DFT results

crystal; space group; method; remark; result; experimental value
rhombohedral TaReO6; R-3, No. 148; DFT-r2SCAN; -; electronic dielectric permittivity εel (r2SCAN meta-GGA) 7.95; -
ThCr2Si2-type BaRu2As2; -; DFT-PBE; -; net magnetization 0.00 μ_B/atom; -
cubic double perovskite Pb2ScNbO6; -; DFT-r2SCAN; -; net magnetization 0.00 μ_B/atom; -
WSe2 (dopant: Nb, doping density: 10^20.51/cm³, growth: 1100 °C at anion share 0.55); -; HSE06 defect energies in mass action; an upper limit; log10 of the compensating charge concentration in cm⁻³ 12; -
Co2B; I4/mcm; DFT-r2SCAN; -; mean atomic volume 8.6 Å3/atom; volume 8.85 Å³/atom (diffraction)
Si–CH2–Si dimer with H2N on the left and OH on the right at +0.5% applied strain; -; DFT-PBE; -; "destabilization energy from strain and crowding 0.13 eV per dimer; electron removal energy 3.92 eV"; -
NiAs-type ScTe; P63/mmc, No. 194; r2SCAN+rVV10; -; mean atomic volume 25.3 Å3/atom; -
orthorhombic Ho2Ni2Pb; Cmmm, No. 65; DFT-r2SCAN; -; formation energy from the elements -0.55 eV/atom; -
rhombohedral Ba8Pt3P3(21-31); R3, No. 146; DFT-r2SCAN; -; E_surf 0.50 J/m²; -
⅔ H + ⅓ Cl on Si(111) at −3% strain; -; r2SCAN; -; electron affinity (EA) 4.64 eV; -
trigonal Mg2PoTe; P3m1, No. 156; r2SCAN+rVV10; -; formation energy from the elements -0.88 eV/atom; -
tetragonal Lu5Pt2Ga; I4/mcm, No. 140; DFT-r2SCAN; -; mean atomic volume 23.0 Å3/atom; -